DFT results

DFT (LDA) run on ordered Ga0.75Al0.25As0.5Sb0.5 in P3m1 finished: average DOS within approximately ±0.4 eV of the Fermi level = 0.047 states/eV per atom
DFT-PBEsol run on Cs2PtC2 in P-3m1, (11-20) facet, 5.6 Å film finished: electron affinity χ = 0.59 eV
DFT-PBEsol run on NiFe in P-6m2 finished: V/N = 10.7 A^3/atom; vs experiment: NiFe (P4/mmm): volume 11.49 Å³/atom (diffraction)
PET-OMAD-S (machine-learned potential) run on zinc tin nitride in P-6m2, (11-20) facet, 5.5 Å film finished: surface energy σ = 1.09 J m⁻²